DFT results

Formula & Space group & Case & expt. & Theory & Cell volume per atom [Å³/atom] \\
\hline
Hf₁₂O₂₃ & Cm, No. 8 & spin polarization neglected & - & r²SCAN & 14 \\
PdSc₃₂Se₃₂S₁₅ & Cm, No. 8 & - & - & r2SCANh & 23 \\
BaMgTe2 & Pnma & - & - & r2SCAN+rVV10 & 36 \\
V₅S₉ & Pnma, No. 62 & - & - & r²SCAN & 18 \\
W₈Mo₅Te₂₆ & Ama2, No. 40 & - & - & r2SCAN+rVV10 & 27 \\
gamma′-TaCo₃ & - & - & volume 12.36 Å³/atom (diffraction) & r²SCAN & 12 \\
Ni₃GaB₂ & C2/m, No. 12 & - & - & r²SCAN & 9 \\
RaSr₂Ge₂Si₂Se & I4cm, No. 108 & - & - & r2SCAN+rVV10 & 29 \\
Al₃O₃(PO₄) & R3m, No. 160 & - & - & r²SCAN & 10 \\
HfSb₂S₅ & R3̄m, No. 166 & - & - & r2SCAN+rVV10 & 24 \\
NaTa₆Nb₂Ge₈Sb₈ & P4/nmm, No. 129 & - & - & r2SCAN+rVV10 & 19 \\
Ca₅V₃O₁₃ & P6₃/m, No. 176 & - & - & r2SCAN+U & 14 \\
GdSb17As6S36 & Pm & - & - & r2SCAN+rVV10 & 24 \\
CaDyCo₂Si₂ & P4/nmm, No. 129 & - & - & r²SCAN & 18 \\
Ti₃NbIn₂N₂ & P3m1, No. 156 & - & - & r²SCAN & 15 \\
La3Pd3O11 & Pn-3 & - & - & r²SCAN & 12 \\
RbBa₃NbO₆ & R3̄c, No. 167 & - & - & r²SCAN & 18 \\
Ni₂SnSe₃ & P2₁, No. 4 & - & - & r²SCAN & 18 \\
SnV4O12 & P-1 & - & - & r²SCAN & 12 \\
GaAlSb₂ & I4̄2d, No. 122 & - & - & HSE06+D3 & 28 \\
Ti₂B₃ & Cmcm, No. 63 & - & - & r²SCAN & 9 \\
NiPt3Si4 & Pm & - & - & r²SCAN & 14 \\
NaBaSr₂CuSc₂O₅Te₂ & Cmme, No. 67 & - & - & r²SCAN & 18 \\
BaCaPt₄ & F4̄3m, No. 216 & - & - & GGA-PBEsol & 19 \\
KBa₃Sr₂Mn₆O₁₈ & P6₃/mcm, No. 193 & - & - & r²SCAN & 12 \\
Si₂₇O₅₂ & C2, No. 5 & - & - & r²SCAN & 13 \\
Ti9O17 & C2/m & - & Ti9O17 (P-1): volume 10.45 Å³/atom (diffraction) & r²SCAN & 11 \\
Na₂TaW₅N₈ & P6₃/mmc, No. 194 & - & - & r²SCAN & 10 \\
Zn5Te4S & Imm2 & - & - & HSEsol & 26 \\
Mn₈Pt₇Be & I4/mmm, No. 139 & - & - & r²SCAN & 14 \\
Y₂Ni₂In & Cmmm, No. 65 & - & - & GGA-PBEsol & 20 \\
K2SmP2S7 & C2 & - & - & r2SCAN+rVV10 & 26 \\